DFT results

According to LAK, TaW3 (P4/mmm, #123) has an average DOS within approximately ±0.2 eV of the Fermi level of 0.325 states/eV per atom and an avg. Fermi velocity v_F of 7.389 10⁵ m/s.

At the PBEsol level, Ru3AgNi2 (P3m1, #156) shows a compression modulus of 238 GPa.

At the r2SCAN level, PdSi (palladium monosilicide) (P4/nmm, #129) shows a mean atomic volume of 14 Å^3/atom. Measurements on PdSi (Pnma) find a volume of 14.51 Å³/atom (diffraction).

According to HSE12s, InSb-IV (Cmcm) has a computed bandgap energy of 0.0 eV. Experiment gives InSb (sphalerite, F-43m) a band gap of 0.18 eV (at Γ).

According to r2SCAN, SnGe (C2/m, #12) (remark: doubtful: it relaxed to a cell whose proportions differ from the given one's by over 8%) has a formation energy per atom of 0.2 eV atom⁻¹.

According to r2SCAN, In2Si2O7 (indium disilicate) (C2/m, #12) has a compression modulus of 171 GPa.

At the GW (G0W0@r2SCAN) level, ScZn3InO6 (R3m, #160) (at 2 GPa) shows a computed smallest direct gap of 3.126 eV.

According to DD-RSH-CAM, InAl3Sb2P2 (P3m1, #156) (+1.5% [1-100] uniaxial strain, lateral dimensions fixed) has a computed bandgap energy of 0.7 eV.

At the PBEsol level, Mg3ZrSc2Pd6 (Immm) shows an average DOS within approximately ±0.4 eV of the Fermi level of 0.600 states/eV per atom, a G_H of 36.27 GPa, an E_Hill of 98.78 GPa, a VRH Poisson's ratio of 0.362, a polycrystalline longitudinal sound velocity of 4.758 km s⁻¹ and a speed of sound (shear waves, polycrystal) of 2.214 km s⁻¹.

According to r2SCAN, Ga5As4Sb (I-4m2, #119) has a harmonic average of the effective mass of holes over crystal directions of 0.093 m0, a G_H of 43.56 GPa, an E_Hill of 107.7 GPa, an elastic stiffness c11 of 134.3 GPa and an elastic stiffness c12 of 22.02 GPa.

At the PET-MAD-S 1.6 (machine-learned potential) level, Heusler alloy TiRu2Ge (remark: without LO-TO splitting) shows a highest-frequency Γ mode without LO–TO splitting of 234 cm⁻¹.

At the HSE06 level, LiHfRhSn (F-43m, #216) shows a computed bandgap energy of 1.8 eV.